* Mo2 Nb2 S10 W1, Re_Mo (site 2 of 2) in a sheet, sublattice concentration 1/4: GFN1-xTB (tight binding) calculated widest gap in the density of states around EF 0.900 eV, calculated E_LUMO − E_HOMO 0.000 eV
* Ga4 O7 Sr1 (C2/c, #15), Se_O (site 1 of 4), sublattice concentration 1/14: r²SCAN calculated widest gap in the density of states around EF 1.677 eV, calculated E_LUMO − E_HOMO 1.677 eV
* Li6PO5Br (F-43m), neutral Br vacancy, 52-atom cell: PBE0-1/3 calculated widest gap in the density of states around EF 4.694 eV, calculated E_LUMO − E_HOMO 2.568 eV, M_tot per cell 1 μ_B, maximum site-projected spin moment 0.009 μ_B
* FeAsO4 (iron(III) arsenate) (Pmn2_1, #31), Pb_Fe, sublattice concentration 1/4: HSE (remark: not the ground state; doubtful: the moment doesn't fit the electron count, so bands are partly filled on this k-mesh) calculated widest gap in the density of states around EF 1.392 eV, calculated E_LUMO − E_HOMO 0.000 eV, M_tot per cell 14.48 μ_B, maximum site-projected spin moment 4.229 μ_B
* Ca6 Ge1 O8 (Fm-3m, #225), neutral V_O (6-fold site), 30-atom simulation cell: TASK calculated widest gap in the density of states around EF 3.234 eV, calculated E_LUMO − E_HOMO 1.190 eV
* In2Si2O7 (indium pyrosilicate) (C2/m, #12), Hg_In, sublattice concentration 1/6: HSE calculated widest gap in the density of states around EF 2.959 eV, calculated E_LUMO − E_HOMO 1.244 eV, M_tot per cell 1 μ_B, maximum site-projected spin moment 0.252 μ_B
* Ge1 Hf1 O8 Sn2 (Immm, #71), neutral V_O (next to 1 Ge, 1 Hf and 1 Sn), 24-atom simulation cell: DSH calculated widest gap in the density of states around EF 3.673 eV, calculated E_LUMO − E_HOMO 3.673 eV
* O7 Se1 Te2, vanadium dopant on a tellurium site in a sheet, sublattice concentration 1/8: HSE calculated widest gap in the density of states around EF 3.253 eV, calculated E_LUMO − E_HOMO 3.253 eV, M_tot per cell 1 μ_B, maximum site-projected spin moment 0.788 μ_B
* LiScRhSb (F-43m), Ni substituting for Rh, 1 in 8: HSE calculated widest gap in the density of states around EF 0.988 eV, calculated E_LUMO − E_HOMO 0.000 eV
* GeO2 (germanium(IV) oxide) (Ima2, #46), Sn_Ge, 25% Sn doping: HISS calculated widest gap in the density of states around EF 6.254 eV, calculated E_LUMO − E_HOMO 6.254 eV; vs experiment: undoped GeO2 (rutile, P42/mnm): band gap = 4.68 eV (10 K, optical absorption)
* Bi2 I1 In1 Se4 (C2/m, #12): LDA calculated widest gap in the density of states around EF 0.994 eV, calculated E_LUMO − E_HOMO 0.994 eV
* Ba1 Mg2 Sb2 (C2/c, #15), Se_Sb, sublattice concentration 1/16: HSE calculated widest gap in the density of states around EF 1.419 eV, maximum site-projected spin moment 0.018 μ_B
* PbTi3O7 (P21/m), In substituting for Ti (site 3 of 3), 1 in 12: r²SCAN (remark: doubtful: the moment doesn't fit the electron count, so bands are partly filled on this k-mesh) calculated widest gap in the density of states around EF 2.088 eV, calculated E_LUMO − E_HOMO 0.000 eV
* Bi1 Mg1 O3 (R3, #146), Lu_Mg (site 2 of 2), sublattice concentration 1/8: GGA-PBEsol calculated widest gap in the density of states around EF 1.061 eV, calculated E_LUMO − E_HOMO 0.000 eV
* Al1 As6 Ga2 In3 (Pmm2, #25), Si_Ga, sublattice concentration 1/4: HSE (remark: doubtful: the cell isn't fully relaxed) calculated widest gap in the density of states around EF 0.637 eV, calculated E_LUMO − E_HOMO 0.000 eV
* KYRuH6 (F-43m), neutral Y vacancy, 72-atom cell: GGA-PBEsol calculated widest gap in the density of states around EF 1.346 eV, calculated E_LUMO − E_HOMO 0.533 eV
* ceria (CeO2) (Fm-3m): PBEsol+SOC calculated widest gap in the density of states around EF 1.872 eV, calculated E_LUMO − E_HOMO 1.872 eV; vs experiment: band gap = 3.2 eV (fluorite, single crystal, UV-visible absorption)
* Bi2 Ge1 Te4 (R-3m, #166), S_Te (3-fold site), sublattice concentration 1/16: HSE calculated widest gap in the density of states around EF 1.080 eV, calculated E_LUMO − E_HOMO 1.080 eV; vs experiment: undoped Bi2 Ge1 Te4 (R-3m): band gap = 0.2 eV
* Cu2FeSiS4 (Pmn21), Ge substituting for Si, 1 in 4: HSE03 calculated widest gap in the density of states around EF 1.729 eV, calculated E_LUMO − E_HOMO 1.729 eV, M_tot per cell 16 μ_B, maximum site-projected spin moment 3.481 μ_B
* Cs2UO4 (caesium uranate) (Cmmm, #65): HSE calculated widest gap in the density of states around EF 3.913 eV, calculated E_LUMO − E_HOMO 3.913 eV
* Ga4 Ge1 Se7 (Pc, #7), neutral V_Se (site 6 of 7), 48-atom simulation cell: HSE calculated widest gap in the density of states around EF 1.891 eV, calculated E_LUMO − E_HOMO 1.891 eV
* ordered In0.4Al0.6P0.2As0.8 (I-4m2, #119), Ge_As (site 1 of 2), sublattice concentration 1/12: r²SCAN calculated widest gap in the density of states around EF 1.175 eV, calculated E_LUMO − E_HOMO 0.000 eV
* CdC4N2H4Cl2 (C2/m, #12), Br_Cl, sublattice concentration 1/4: HSE calculated widest gap in the density of states around EF 3.777 eV, calculated E_LUMO − E_HOMO 3.777 eV
* gurimite (barium orthovanadate), Sr_Ba (10-fold site), 8.33% Sr doping: DD-RSH-CAM+SOC calculated widest gap in the density of states around EF 7.418 eV, calculated E_LUMO − E_HOMO 7.418 eV; vs experiment: undoped Ba3V2O8 (rhombohedral, R-3m): optical gap = 4.0 eV (fundamental absorption boundary, optical absorption)